According to r2SCAN, Ba2Ir3As4 (barium iridium arsenide) in #69 has a plasma energy ħω_p of 1.71 eV, a √⟨v_F²⟩ of 1.92 ×10⁵ m/s, a ρ·λ of 34.2 ×10⁻¹⁶ Ω m², an ωp,min of 1.36 eV, an ωp,max of 2.08 eV and a ρλ along the most favorable axis of 24.1 ×10⁻¹⁶ Ω m².
According to r2SCAN, Y2MgF8 (yttrium magnesium fluoride) in #12 has a band gap pressure coefficient of 36.1 meV/GPa, a theoretical change in band gap per unit volumetric strain of -3.41 eV, a theoretical volume deformation potential of the minimum direct band gap of -3.44 eV and a bulk modulus (K) of 94.4 GPa.
At the r2SCAN+rVV10 level, Ca5As3 (calcium arsenide) in #193 shows an average QTAIM atomic volume of Ca of 15.6 Å3 and an average QTAIM atomic volume of As of 41.2 Å3.
According to r2SCAN, CsPtO3 (cesium platinum oxide) in #194 has a mean Bader charge on cesium atoms of 0.91 e, a mean Bader charge on platinum atoms of 1.70 e and a mean Bader charge on oxygen atoms of -0.87 e.
At the r2SCAN level, TbAsSe in Pnma shows a number of 5d electrons per terbium atom in filled states of 2.0, a number of 4s electrons per arsenic atom in filled states of 1.7, an occupied As 4s band center relative to the Fermi level of -10.80 eV, a number of 4p electrons per arsenic atom in filled states of 3.4, a number of 4p electrons per selenium atom in filled states of 4.6 and an occupied Se 4p band center relative to the Fermi level of -2.71 eV.
At the r2SCAN level, Y3Rh8Pt in R-3m shows a g(EF) of 0.74 per eV per atom.
At the r2SCAN+rVV10 level, C3H14N2O11S2U in #2 shows a theoretical Eg of 2.7 eV.
According to r2SCAN, LuMnPO in #26 has a nearest-neighbour bond length d(Mn–O) of 2.08 Å, a nearest-neighbour bond length d(Lu–O) of 2.16 Å and a nearest-neighbour bond length d(Mn–P) of 2.45 Å.
According to r2SCAN+rVV10, Tl2U3S8 in C2/m has a mean Bader charge on thallium atoms of 0.69 e, a mean Bader charge on uranium atoms of 2.16 e and a mean Bader charge on sulfur atoms of -0.98 e.
At the r2SCAN+rVV10 level, La8SiSb5 in #82 shows a mean Bader charge on lanthanum atoms of 1.33 e, a mean Bader charge on silicon atoms of -1.97 e and a mean Bader charge on antimony atoms of -1.73 e.
According to r2SCAN+U, Li2CuF4 (lithium copper fluoride) in #91 has a cell volume per atom of 10 Å^3/atom.
At the r2SCAN+U level, Fr2UCl6 (francium uranium chloride) in #164 shows a hole effective mass mh* in the (001) plane of 18 m0 and a mh* along c of 24 m0.
At the r2SCAN level, BiRhS (bismuth rhodium sulfide) in #198 shows a mean Bader charge on bismuth atoms of 0.72 e, a mean Bader charge on rhodium atoms of -0.04 e and a mean Bader charge on sulfur atoms of -0.68 e.
According to r2SCAN+rVV10 shifted to the HSE06 gap, Ra3AsBr3 in #221 has a long-wavelength refractive index of 2.13, a clamped-ion dielectric permittivity ε(∞) of 4.55, a n(589 nm) of 2.36, an energy at which direct absorption first reaches 1 per micrometre of 1.60 eV, a theoretical energy difference ΔE (absorption onset minus band gap) of 0.01 eV and an energy at which direct absorption first reaches 10 per micrometre of 2.03 eV.
At the r2SCAN level, the Fe-Mn-Al compound Fe2MnAl in #99 shows a cell volume per atom of 13 Å^3/atom.
According to r2SCAN, half-Heusler MnPtSn has a Mn local moment of 4.08 μ_B, a Pt local moment of 0.04 μ_B and a Sn local moment of -0.09 μ_B. As measured, it has an ordered moment of 3.52 μB (cubic half-Heusler, for Mn, 2 K, powder neutron diffraction).
At the r2SCAN+U level, FeCr2IrO8 (iron chromium iridium oxide) in #65 shows an average QTAIM atomic volume of Fe of 7.4 Å3, an average QTAIM atomic volume of Cr of 7.0 Å3, an average QTAIM atomic volume of Ir of 10.8 Å3 and an average QTAIM atomic volume of O of 11.0 Å3.
At the r2SCAN+rVV10 level, K2MgSiTe4 in I-42m shows an E_hull of 0.0 meV/atom, a cohesive energy Ec of 3.19 eV per atom, a ρ_calc of 4.13 g/cm³ and a SOC-corrected formation energy of -0.868 eV per atom.
According to r2SCAN+rVV10 shifted to the HSE06 gap, Rb2SnBr5Cl in #107 has a theoretical energy difference ΔE (absorption onset minus band gap) of 0.56 eV, an energy at which direct absorption first reaches 10 per micrometre of 3.74 eV, a coefficient of direct absorption for 589 nm light of 0.00 per μm and an ideal PCE at 0.5 μm absorber thickness (direct transitions only) of 6.1 %.
At the r2SCAN level, the Mg-Pd-Pt compound MgPd6Pt2 in #136 shows a mean Bader charge on magnesium atoms of 1.64 e, a mean Bader charge on palladium atoms of -0.11 e and a mean Bader charge on platinum atoms of -0.49 e.
At the r2SCAN+rVV10 level, Cs3SbS4·H2O in P21/c shows a number of 5p electrons per cesium atom in filled states of 6.0, a barycentre of the filled part of the Cs 5p band referenced to the valence band edge Ev of -7.21 eV, a number of 5s electrons per antimony atom in filled states of 1.3, a barycentre of the filled part of the Sb 5s band referenced to the valence band edge Ev of -10.09 eV, a number of 5p electrons per antimony atom in filled states of 2.5 and a barycentre of the filled part of the Sb 5p band referenced to the valence band edge Ev of -5.32 eV.
At the HSE06 level, TiH2Cl3 in #194 shows a highest Ti on-site moment magnitude within atom-centered spheres of 0.72 μ_B.
At the r2SCAN level, CaMnSb3 in Pbcm shows a cell volume per atom of 26 Å^3/atom.
At the r2SCAN level, Li3ScBr4Cl2 in #5 shows an effective hole mass mh parallel to [101] of 0.95 m0, a mh* along b of 3.6 m0 and an effective hole mass mh parallel to [10−1] of 6.4 m0.